compound  symmetry  system  functional  remark  E_vac − E_VBM [eV]  lab value
rhombohedral Al4C3 (11-20) surface  -  thickness t = 8.3 Å  WC  -  4.72  -
Sn3SSe5  -  point defect V_Se⁰ (site 2 of 5) in a sheet, 27 atoms/cell  r²SCAN  doubtful  5.08  -
SnSi3 (11-20) surface  No. 156  H-terminated 10.0 Å slab  PBE  -  4.51  -
TlInSe2 (101) surface  No. 140  thickness t = 5.1 Å  PBEsol  -  5.27  -
In4Ga2TeSe5  No. 8  freestanding sheet, 2-layer stack  PBE+D4  -  5.45  -
rhombohedral GeSe  No. 160  freestanding sheet, 2-layer stack  rev-vdW-DF2  doubtful  5.83  GeSe (orthorhombic (GeS-type, Pnma)): ionisation energy 5.47 eV (photoemission)
CdTe  -  slab model of the (110) surface, around 9 Å in thickness  r²SCAN  -  5.52  -
Ge2SiH  -  freestanding sheet  HSE06  -  4.96  -
SnGeSe4  P2/m  sheet, 2 layers  r2SCAN+D3(BJ)  -  6.05  -
Sn2H  -  freestanding sheet  PBEsol  -  4.57  -
CaCl2 (111) surface  No. 225  thickness t = 15.3 Å  PBEsol  -  7.28  -
MgSbSe3  -  freestanding sheet  PBE+D3  -  6.01  -